Calculated properties

Formula	Space group	Case	Theory	Remark	Result	measured
Co4GaLu	F-43m	-	HSE06	-	formation enthalpy -0.30 eV per atom	-
AlN	P42/mnm	+1% biaxial strain in the (110) plane	MEAM (force field)	doubtful: it relaxed to a cell whose proportions differ from the given one's by over 8%	average volume per atom 10.9 Å³ per atom	unstrained AlN (P63mc): volume 10.43 Å³/atom (diffraction)
Mo3ReSe8	P-6m2	-	rVV10	without LO-TO splitting	maximum zone-center phonon frequency (no LO-TO splitting) 328 cm^-1	-
Ba2GaO3Br	P4/nmm	-	DD-r²SCANH	-	computed energy band gap 4.44 eV	-
SnCd3Te4	I-42m	-	HSEsol	-	computed energy band gap 1.15 eV	-
Ni3Rh2	Immm	under biaxial strain of -1.5% in the (100) plane	r2SCAN	-	DOS near E_F (about ±0.2 eV) 0.978 states/eV per atom; spin polarization near the Fermi level -62.90 %; largest on-site spin moment 0.952 μ_B; strain energy 7.612 meV per atom	-
BeSe4TeZn4	Cm	-	r2SCAN	without LO-TO splitting	maximum zone-center phonon frequency (no LO-TO splitting) 463 cm^-1	-
Al2CuMo	P4/mmm	-	PBEsol	-	single-crystal elastic constant C33 189.3 GPa; single-crystal elastic constant C44 78.46 GPa; ħω_p (directional average) 6.295 eV; in-plane Drude plasma frequency 6.206 eV; c-axis unscreened plasma energy 6.469 eV; orientationally averaged ρλ figure of merit 8.239 10⁻¹⁶ Ω m²	-